{"compound": "AlGa6P6As", "space_group": "R3m", "system": "under 4 GPa", "method": "HSE06", "lattice constant a [Å]": 3.831, "unit-cell edge length c [Å]": 65.70, "crystallographic density D_x [g cm⁻³]": 4.211, "average nearest-neighbour interatomic distance [Å]": 2.339, "shortest P–neighbor distance in the first coordination shell [Å]": 2.330, "largest P–ligand distance in the first coordination shell [Å]": 2.343}
{"compound": "CuAu2Y3Mg3", "space_group": "P-62m", "system": "+1.2% (11-20) biaxial strain", "method": "r2SCAN", "lattice constant a [Å]": 7.630, "unit-cell edge length c [Å]": 4.055, "crystallographic density D_x [g cm⁻³]": 6.557, "average nearest-neighbour interatomic distance [Å]": 2.871, "shortest Cu–neighbor distance in the first coordination shell [Å]": 2.705, "largest Cu–ligand distance in the first coordination shell [Å]": 2.728}
{"compound": "SO2", "space_group": "Aea2", "system": "-2% uniaxial strain along [010]", "method": "HSE06+D3", "lattice constant a [Å]": 6.147, "unit-cell parameter b [Å]": 5.835, "unit-cell edge length c [Å]": 6.300, "crystallographic density D_x [g cm⁻³]": 1.883, "average nearest-neighbour interatomic distance [Å]": 1.423, "shortest S–neighbor distance in the first coordination shell [Å]": 1.423, "measured": "SO2 (Aea2): a = 6.07, b = 5.94, c = 6.14 Å (143 K, diffraction, on the paper's own axes); unstrained SO2 (phase not stated): density = 1.9 g/cm³"}
{"compound": "NaGeP", "space_group": "P63mc", "method": "r2SCAN", "lattice constant a [Å]": 3.642, "unit-cell edge length c [Å]": 11.23, "crystallographic density D_x [g cm⁻³]": 3.260, "average nearest-neighbour interatomic distance [Å]": 2.595}